Simulation summary

Ca-Pt-Ni-Ga compound CaPtNiGa<sub>2</sub> [I-4m2, No. 119] by SevenNet-l3i5 (machine-learned potential) (remark: doubtful: it relaxed to a cell whose proportions differ from the given one's by over 8%) => wavenumber of the lowest-lying optical phonon at the Brillouin zone centre (negative if imaginary) 59.35 cm⁻¹
barium zinc oxide Ba<sub>2</sub>ZnO<sub>3</sub> [Immm, No. 71] by rigid-ion Morse (force field) => mean atomic volume 16.6 Å³/atom [experiment: Ba2ZnO3 (C2/c): volume 17.36 Å³/atom (diffraction)]
lanthanum molybdenum oxide La<sub>3</sub>MoO<sub>6</sub> [R-3, No. 148] by PBEsol (remark: not the ground state) => E<sub>f</sub> -2.94 eV/atom
Cd4SnTe5 [R3m], on the lattice of Cd4ZnTe5 by r²SCANh+SOC => theoretical E<sub>g</sub>^dir 1.729 eV
ordered Sn<sub>0.25</sub>Si<sub>0.75</sub> [R3m, No. 160] by r²SCAN (remark: without LO-TO splitting) => top zone-centre optical mode 488 cm⁻¹
lithium antimonide (Li<sub>3</sub>Sb) [Fm-3m, No. 225], +2% isotropic strain within the (001) plane by PBEsol => strain energy per atom 1.827 meV/atom, average in-plane stress (tensile positive) 0.870 GPa
yttrium cobalt phosphide YCo<sub>2</sub>P<sub>2</sub> [I4/mmm, No. 139], -2.4% isotropic strain within the (100) plane by SevenNet-l3i5 (machine-learned potential) (remark: without LO-TO splitting) => top zone-centre optical mode 407 cm⁻¹
wurtz-stannite Ag<sub>2</sub>CdSiS<sub>4</sub> by PBEsol => E<sub>f</sub> -0.48 eV/atom
ordered GaP<sub>0.4</sub>Sb<sub>0.6</sub> [Imm2, No. 44], cell parameters taken from In<sub>5</sub>P<sub>2</sub>Sb<sub>3</sub> by r²SCAN => average nearest-neighbor distance ⟨d<sub>NN</sub>⟩ 2.635 Å, Ga-site bond length averaged over the 4 nearest neighbours 2.728 Å
strontium tungstate (SrWO<sub>4</sub>) [P2/c, No. 13] by LDA (remark: doubtful: it includes the strain energy of another functional's geometry) => E<sub>f</sub> -2.97 eV/atom [experiment: SrWO4 (I41/a): formation enthalpy -1639 kJ/mol (298 K, Barin's thermochemical tables)]
Ta2GeC [P63/mmc] by HSE06 (remark: without LO-TO splitting) => top zone-centre optical mode 662 cm⁻¹
MnSbO<sub>2</sub>I [P2<sub>1</sub>/m, No. 11], cell parameters taken from CdSbO<sub>2</sub>I by HSE06 (remark: without LO-TO splitting) => top zone-centre optical mode 548 cm⁻¹
Fe-Cu-Pt compound FeCu<sub>2</sub>Pt [P4/mmm, No. 123] by EAM (force field) (remark: doubtful: the cell and its end members may not have kept one structure) => energy relative to the composition-weighted average of Fe<sub>3</sub>Pt and Cu<sub>3</sub>Pt in their Pm-3m forms 3.491 meV/atom
TaW3Ru2 [Cmm2] by SOGGA => E<sub>f</sub> 0.12 eV/atom
lanthanum cobalt phosphide LaCoP [I4<sub>1</sub>md, No. 109], +1.6% isotropic strain within the (001) plane by WC => N(E) within ~0.2 eV of E<sub>F</sub> 1.073 states/eV per atom
beryllium sulphide (BeS) [P4<sub>2</sub>/mnm, No. 136] by HSE06 => theoretical E<sub>g</sub>^dir 4.965 eV
cesium gold sulfide CsAuS [Cmcm, No. 63] by r²SCAN (remark: without LO-TO splitting) => top zone-centre optical mode 327 cm⁻¹
potassium sodium zinc phosphide KNaZn<sub>2</sub>P<sub>2</sub> [P4mm, No. 99], cell parameters taken from RbNaZn<sub>2</sub>P<sub>2</sub> by HSE06 (remark: without LO-TO splitting) => top zone-centre optical mode 292 cm⁻¹
Lu<sub>2</sub>TeH<sub>4</sub> [R-3m, No. 166] by r²SCAN => stiffness matrix element C13 29.25 GPa, stiffness matrix element C33 195.8 GPa, stiffness matrix element C44 51.23 GPa, Poisson's ratio from the Hill-averaged bulk and shear moduli 0.203, isotropic aggregate V<sub>P</sub> 4.304 km/s, transverse elastic wave velocity in the polycrystal 2.627 km/s
Ca<sub>6</sub>Se<sub>3</sub>S<sub>2</sub> [C2/m, No. 12] by PBEsol => transverse elastic wave velocity in the polycrystal 3.177 km/s, Θ<sub>D</sub> (elastic) 353.8 K
A15 V<sub>3</sub>Ge by HSE06 => mean atomic volume 13.1 Å³/atom [experiment: volume 13.48 Å³/atom (diffraction)]
ordered AlAs<sub>0.4</sub>Sb<sub>0.6</sub> [R3m, No. 160] by optB88-vdW => theoretical E<sub>g</sub>^dir 0.578 eV
gold chromium oxide Au<sub>2</sub>CrO<sub>2</sub> [P-3m1, No. 164], +0.5% isotropic strain within the (0001) plane by HISS (remark: doubtful) => N(E) within ~0.2 eV of E<sub>F</sub> 0.152 states/eV per atom
ScZrZn2 [P4/mmm] by r²SCAN => N(E) within ~0.2 eV of E<sub>F</sub> 0.798 states/eV per atom, average band velocity magnitude at E<sub>F</sub> 2.717 10⁵ m/s, directionally averaged bare plasma frequency 3.547 eV, in-plane Drude plasma frequency 3.792 eV, Drude ħω_p (c-axis component) 2.997 eV, mean ρ<sub>0</sub> × λ over crystal directions 14.22 10⁻¹⁶ Ω m²
rubidium lithium zinc sulfide RbLiZnS<sub>2</sub> [C2/c, No. 15] by HSE06 => theoretical E<sub>g</sub>^dir 3.826 eV
delafossite copper(I) aluminate [R-3m, No. 166], uniaxial strain ε = +1.6% along [11-20] by PBEsol => mean atomic volume 10.0 Å³/atom [experiment: unstrained CuAlO2 (R-3m): volume 10.04 Å³/atom (diffraction)]
Rb-K-Au-Bi compound RbKAuBi [Ama2, No. 40] by mBEEF => mean atomic volume 39.0 Å³/atom
La3Y2LuSb3Bi3 [Cm] by HSE06 => theoretical band gap 0.00 eV
InAlPAs [Pmm2] by HSE06 => theoretical E<sub>g</sub>^dir 1.640 eV
SnB<sub>2</sub>ZrS<sub>3</sub>O<sub>3</sub> [P1, No. 1] by r²SCAN => wavenumber of the lowest-lying optical phonon at the Brillouin zone centre (negative if imaginary) 57.09 cm⁻¹, orientationally averaged electronic relative permittivity ε<sub>r</sub>,∞ 5.238, long-wavelength refractive index n<sub>∞</sub> averaged over polarisation directions 2.289
Cd<sub>3</sub>Mg<sub>2</sub>S<sub>4</sub>Te [R3m, No. 160] by PET-OMat-S+D3(BJ) (machine-learned potential) => stiffness matrix element C44 12.67 GPa, Poisson's ratio from the Hill-averaged bulk and shear moduli 0.367, isotropic aggregate V<sub>P</sub> 4.219 km/s, transverse elastic wave velocity in the polycrystal 1.936 km/s, Θ<sub>D</sub> (elastic) 219.6 K
scandium copper nickel boride ScCu<sub>2</sub>NiB [P4/mmm, No. 123] by r²SCAN => mean atomic volume 12.4 Å³/atom